Within HLE16, cadmium zirconium fluoride (CdZrF6) [Cmme, #67] is found to have a hole effective mass mh* harmonically averaged over directions of 3.442 mₑ.
PbH3BCl5NSi [P2_1/m, #11] was studied in LDA, where its hole effective mass mh* harmonically averaged over directions equals 3.280 mₑ.
Within r²SCAN, K2NiF4-type Ca2GeO4 [I4/mmm, #139] (biaxial ε∥ = -0.75%, (100) plane) is found to have a hole effective mass mh* harmonically averaged over directions of 1.272 mₑ, a median optical excitation energy of 9.959 eV, a total energy per atom referenced to zero strain of 1.625 meV atom⁻¹ and a ⟨σ∥⟩ (tension positive) of -2.626 GPa.
lithium lutetium oxide (LiLuO2) [I4_1/amd, #141] (biaxial ε∥ = +1.5%, (110) plane) was studied in AM05, where its hole effective mass mh* harmonically averaged over directions equals 0.928 mₑ, its total energy per atom referenced to zero strain equals 3.514 meV atom⁻¹ and its ⟨σ∥⟩ (tension positive) equals 3.093 GPa.
MgCuGaTe3 [Cm] was studied in GGA-PBEsol (remark: doubtful), where its hole effective mass mh* harmonically averaged over directions equals 0.175 mₑ.
Within PBEsol+D3(BJ), Mg2SeS [P-4m2, #115] (uniaxial [100] strain of -3%, laterally clamped) (remark: doubtful) is found to have a hole effective mass mh* harmonically averaged over directions of 0.569 mₑ.
Within r²SCAN, barium strontium niobium oxide (Ba3SrNb2O9) [P-3m1, #164] ([0001], [11-20] shear strain component = +6.75%) (remark: doubtful) is found to have a hole effective mass mh* harmonically averaged over directions of 2.031 mₑ.
Within HSE, Fr2AsOF5 [I4mm] (remark: doubtful) is found to have a hole effective mass mh* harmonically averaged over directions of 2.845 mₑ.
Al2YBN4 [P2/m, #10] was studied in GGA-PBEsol, where its hole effective mass mh* harmonically averaged over directions equals 0.433 mₑ.
Cs2GeCl5Br [I4mm, #107] (uniaxial strain ε = +1.5% along [001]) was studied in r²SCAN (remark: doubtful), where its hole effective mass mh* harmonically averaged over directions equals 1.573 mₑ.
Within GGA-PBEsol, Ge2Bi2Se5 [Cm, #8] (remark: doubtful: the gap is so narrow that the bands may be inverted) is found to have a hole effective mass mh* harmonically averaged over directions of 0.216 mₑ.
SrB2PtO6 [R-3, #148] (biaxial ε∥ = -1.2%, (0001) plane) was studied in r²SCAN, where its hole effective mass mh* harmonically averaged over directions equals 2.297 mₑ, its total energy per atom referenced to zero strain equals 2.532 meV atom⁻¹ and its ⟨σ∥⟩ (tension positive) equals -2.709 GPa.
TaCu2LiSeS3 [Imm2, #44] was studied in r²SCAN (remark: doubtful), where its hole effective mass mh* harmonically averaged over directions equals 0.844 mₑ.
SiH3BrClF [Pnma, #62] was studied in LDA (remark: doubtful), where its hole effective mass mh* harmonically averaged over directions equals 3.684 mₑ.
Within HLE16, AgAl3In2Se8 [P-4] is found to have a hole effective mass mh* harmonically averaged over directions of 1.347 mₑ and a median optical excitation energy of 6.052 eV.
rubidium silver phosphide (Rb2AgP) [Cmcm, #63] was studied in MS-PBEl (remark: doubtful), where its hole effective mass mh* harmonically averaged over directions equals 2.099 mₑ.
CBr4 [I-42m, #121] was studied in LDA, where its hole effective mass mh* harmonically averaged over directions equals 1.089 mₑ.
Experimentally, unstrained NiPS3 (monoclinic layered honeycomb, C2/m) has an ordered moment of 1.05 μB (for Ni, quoted from earlier experiment). NiPS3 [C2/m, #12] (uniaxial [100] strain of +3%, laterally clamped) was studied in r2SCAN+rVV10, where its hole effective mass mh* harmonically averaged over directions equals 0.998 mₑ, its maximum atom-resolved spin moment equals 1.375 μ_B, its total energy per atom referenced to zero strain equals 7.274 meV atom⁻¹ and its tension-positive uniaxial stress equals 4.226 GPa.
Within r²SCAN, TiSnPt2S8 [C2/m] (+0.8% uniaxial strain along [001]) (remark: doubtful) is found to have a hole effective mass mh* harmonically averaged over directions of 0.860 mₑ.
Experimentally, unstrained SiC (α, hexagonal, P63mc) has a hole mass of 1 m_e. Within GGA-PBEsol, 15R-SiC [R3m] (-1.6% uniaxial strain along [1-100]) is found to have a hole effective mass mh* harmonically averaged over directions of 0.692 mₑ, a total energy per atom referenced to zero strain of 3.930 meV atom⁻¹ and a tension-positive uniaxial stress of -7.556 GPa.
C6H18Si2Te [C2/c, #15] was studied in PBEsol+D3(BJ), where its hole effective mass mh* harmonically averaged over directions equals 3.275 mₑ.
Within r2SCAN+D3(BJ), C6H10INO2 [P-1, #2] (8 GPa) is found to have a hole effective mass mh* harmonically averaged over directions of 1.978 mₑ.
A sheet of SnS2 (-1.2% biaxial strain in its plane) was studied in r²SCAN, where its hole effective mass mh* harmonically averaged over directions equals 0.455 mₑ, its total energy per atom referenced to zero strain equals 3.741 meV atom⁻¹ and its average in-plane stress (tensile positive) equals -1.260 N/m.
In2B3N5 [I-4m2] (at 8 GPa) was studied in r²SCAN (remark: doubtful), where its hole effective mass mh* harmonically averaged over directions equals 0.526 mₑ.